Calculated properties

Crystal  Space group  Case  Theory  Volume [Å³/atom]  measured
InLiSi  No. 216  -  PBEsol+D3  19.7  -
Ni3Sn-type La3Al  P63/mmc  -  MACE-MPA-0 (machine-learned potential)  30.6  -
AlN2W  No. 156  -  r2SCAN  11.1  -
KCuP  P63/mmc  -  PBEsol+D3  21.8  -
zinc silicon nitride  No. 156  under 1.5 GPa  LDA  10.1  -
PtCu3  Pm-3m  -  PBE  13.0  -
TiMoSi  P3m1  -  PBEsol  15.5  -
AlB2-type NbB2  P6/mmm  -  r2SCAN  9.2  -
tetragonal germanium oxide  -  -  PBE  9.6  volume 9.20 Å³/atom (diffraction)
Pb2SSnTe2  No. 164  -  PBEsol  29.9  -
AlAs3In2  No. 164  -  PBEsol  21.1  -
half-Heusler ScPdSb  F-43m  -  PET-OMAD-S (machine-learned potential)  20.8  -
A15 Nb3Ga  Pm-3n  -  PBE  17.3  volume 17.21 Å³/atom (diffraction)
CuMo3  No. 221  -  PET-OMAD-S (machine-learned potential)  14.3  -
CHf2N2Zr  No. 156  -  PET-OMat-S (machine-learned potential)  12.2  -
hcp strontium  -  -  AM05  53.9  Sr (Fm-3m): volume 56.32 Å³/atom (diffraction)